According to r²SCAN+D3(BJ), alpha-SnO (P4/nmm) (remark: doubtful: two programs disagree under rev-vdW-DF2) has a computed energy band gap of 0.0 eV. When it is measured, the band gap is 0.7 eV (indirect, approximate).

At the HSE06@PBE level, Al₃YO₆ (#12) (-2.4% biaxial strain in the (001) plane) shows a computed energy band gap of 6.6 eV.

At the HSE06@PBE level, AlBN₂ (#189) shows a computed energy band gap of 3.8 eV.

At the GGA-PBE level, As₄O₄SeTe (#12) shows a computed energy band gap of 0.3 eV.

At the DFT-LDA level, KI₃ (#139) (on the lattice of RbI3) (remark: doubtful: it relaxed to a cell whose proportions differ from the given one's by over 8%) shows a computed energy band gap of 0.0 eV.

According to HSE06@PBE, BiLiCs₂Br₆ (#225) has a computed energy band gap of 3.7 eV.

According to r2SCAN meta-GGA, Sr2LaTaO6 (P4/mmm) has a computed energy band gap of 0.0 eV.

According to GGA-PBEsol, Ge₅SiN₈ (#82) (-1.5% biaxial strain in the (100) plane) has a computed energy band gap of 2.3 eV.

At the DFT-LDA level, Mg₂LaKO₄ (#123) (+3% biaxial strain in the (001) plane) shows a computed energy band gap of 1.1 eV.

According to rev-vdW-DF2, Ge₃Ga₂Te₆ (#160) has a computed energy band gap of 0.0 eV.

At the GGA-PBE level, PbCs₄Cl₆ (#167) (-2.4% biaxial strain in the (11-20) plane) shows a computed energy band gap of 4.1 eV. When unstrained PbCs4Cl6 (R-3c) is measured, the optical gap is 4.37 eV (optical absorption).

At the GW (G0W0@PBEsol) level, ZrCoAs (F-43m) shows a computed energy band gap of 1.4 eV.

According to TASK, Zn₂NiMnTe₄ (#25) has a computed energy band gap of 0.0 eV.

At the GGA-PBEsol level, Pb₂AsTaO₆ (#38) (-1% uniaxial strain along [001]) shows a computed energy band gap of 0.6 eV.

According to GGA-PBE, GaIn₂Se₃ (#12) has a computed energy band gap of 0.8 eV.

According to RPBE, In₃BiO₆ (#146) (-2% biaxial strain in the (11-20) plane) has a computed energy band gap of 1.9 eV.